Calculated properties

PbS (space group Cmcm), at 6 GPa / r2SCAN+rVV10 / atomic volume: 23.2 Å³/atom [expt.: PbS (Fm-3m) at ambient pressure: volume = 26.06 Å³/atom (250 K, diffraction)]
tetragonal Nb6MoPd (space group No. 139), -0.5% (110) biaxial strain / r²SCAN / atomic volume: 17.2 Å³/atom
orthorhombic CdP2 (space group No. 33), -1% (100) biaxial strain / HSE / atomic volume: 23.2 Å³/atom [expt.: unstrained CdP2 (Pna21): volume = 23.07 Å³/atom (diffraction)]
monoclinic Hf3TiRh4Si4 (space group No. 8) / GGA-PBEsol / atomic volume: 15.1 Å³/atom
tetragonal YBa2Cu3O6 (space group No. 123) / MACE-MPA-0 (machine-learned potential) / atomic volume: 15.4 Å³/atom [expt.: volume = 14.75 Å³/atom (diffraction)]
Ti2SnPtS8 (space group P3m1) / rev-vdW-DF2 / atomic volume: 20.0 Å³/atom
monoclinic C4H9N5 (space group No. 15), -1% (001) biaxial strain / optB88-vdW / atomic volume: 8.3 Å³/atom [expt.: unstrained C4H9N5 (C2/c): volume = 8.69 Å³/atom (150 K, diffraction)]
rhombohedral YNi4Ga2Al (space group No. 166) / GGA-PBEsol / atomic volume: 14.0 Å³/atom
Nb2SiSTe (space group P3m1) / rev-vdW-DF2 / atomic volume: 20.9 Å³/atom
tetragonal Sc2Rh4PbAl (space group No. 123) / GGA-PBEsol / atomic volume: 15.7 Å³/atom
orthorhombic Ni2AgSn (space group No. 40), under an applied pressure of 4 GPa / PET-OMAD-S (machine-learned potential) / atomic volume: 13.9 Å³/atom
Na2TiFCl4 (space group P4/mmm) / SevenNet-l3i5 (machine-learned potential) / atomic volume: 23.5 Å³/atom